Simulation summary

Rb2Li2ThO4 in C2/m by HSE06 -> calculated smallest direct gap 5.215 eV
Ta2CuCS2 in P3m1 by TM -> volume 14 Å³/atom
K2Li4BiAs in Pmm2 by MS2 -> hole mass (harmonic mean over directions) 0.284 m_e
Ti2RhC in P63/mmc by MACE-MPA-0 (machine-learned potential) (remark: without LO-TO splitting) -> highest zone-center phonon frequency 512 cm-1
NaSrSb in F-43m by TM (remark: doubtful) -> hole mass (harmonic mean over directions) 3.212 m_e
wurtzite BeO in P63mc, +1% uniaxial strain along [1-100] by HSE06 -> calculated smallest direct gap 9.498 eV; vs expt.: unstrained BeO (wurtzite, P63mc): band gap = 10.6 eV
K2InF5 in P4/mmm by r²SCAN -> formation energy -2.9 eV/atom
Ti3WAl4 in C2/m by HSE06 -> volume 16 Å³/atom